Computed values

## Au2Mn (C2/m)
DFT (r2SCAN) results
cell volume per atom: 17 Å^3/atom

## SrLa2Al2 (Cmmm)
r²SCAN+SOC results
remark: doubtful: it includes the strain energy of another functional's geometry
enthalpy of formation: -0.3 eV/atom

## YSc2AlO6 (R3)
DFT-PBEsol results
enthalpy of formation: -3.4 eV/atom

## TiS2 (P6_3mc), +0.8% (0001) biaxial strain
rVV10 results
remark: without LO-TO splitting
maximum zone-center phonon frequency (no LO-TO splitting): 362 1/cm

## NbZrTa2N4 (Pmm2), in the unit cell of HfZrTa2N4
AM05 results
electronic DOS in a window of about ±0.2 eV centered on the Fermi energy: 0.327 states/eV per atom

## RbYS2 (P6_3/mmc)
DFT-PBEsol results
remark: without LO-TO splitting
maximum zone-center phonon frequency (no LO-TO splitting): 307 1/cm

## ZnHfPtPd (F-43m)
PBEsol+DMFT results
largest long-lived d-shell local moment in the paramagnetic state: 0.000 Bohr magnetons
largest instantaneous d-shell magnetic moment: 0.736 Bohr magnetons
quasi-particle mass in units of the bare band mass: 1.006

## YAlV2O8 (I-4)
AM05 results
directionally averaged hole effective mass (harmonic mean): 1.673 mₑ

## TeO2 (P212121)
hybrid DFT (HSE06) results
calculated minimum direct band gap: 4.454 eV
measured: TeO2 (alpha-TeO2 (paratellurite), P41212): smallest direct gap 3.79 eV (powder, diffuse reflectance spectroscopy)

## Zr2Nb (I4/mmm), in the unit cell of Ta2Nb
LAK results
electronic DOS in a window of about ±0.2 eV centered on the Fermi energy: 1.463 states/eV per atom
mean Fermi velocity ⟨vF⟩: 3.904 10⁵ m/s

## In3GaSe2S2 (R3m), at 4.5 GPa
rVV10 results
lowest q = 0 optical phonon frequency ν_opt (minus sign if imaginary): 33.98 1/cm

## Cs3RbLi2P2 (Pm), +1.5% uniaxial strain along [100]
DFT-PBEsol results
lowest q = 0 optical phonon frequency ν_opt (minus sign if imaginary): 38.32 1/cm